Computed values

compound & symmetry & case & experiment & theory & shear modulus μ [GPa] & Young's modulus [GPa] \\
\hline
V₃B & Pm3̄n & - & - & DFT-r2SCAN & 91 & 237 \\
Mn2Fe8C & Pmma & - & - & DFT-r2SCAN & 56.2 & 150 \\
Th6PbSnC2 & Fm-3m & - & - & DFT-r2SCAN & 50.2 & 127 \\
NiCr₃ & Pm3̄m & non-spin-polarized & - & DFT-r2SCAN & 76 & 208 \\
B2 IrLu & - & - & - & DFT-PBE & 46 & 125 \\
Mg4ZnO5 & I4/m & - & - & DFT-r2SCAN & 120.4 & 293 \\
GdCoSi2 & Cmcm & - & - & DFT-PBE & 55 & 144 \\
La2UO6 & P-3m1 & - & - & DFT-r2SCAN & 63 & 167 \\
Al₂ReMoLi₂ & P4/nmm & - & - & DFT-r2SCAN & 46 & 107 \\
IrLiB & Fddd & non-spin-polarized & - & DFT-r2SCAN & 75 & 196 \\
Ir₂SrGeSi & P4/nmm & non-spin-polarized & - & DFT-r2SCAN & 82 & 197 \\
alpha-Ga2O3 & R-3c & - & Ga2O3 (R-3c): Young's modulus = 283.4 GPa (film, (0001) face, nanoindentation); Ga2O3 (β, C2/m): shear modulus = 88 GPa (single crystal) & r2SCAN+rVV10 & 106 & 277 \\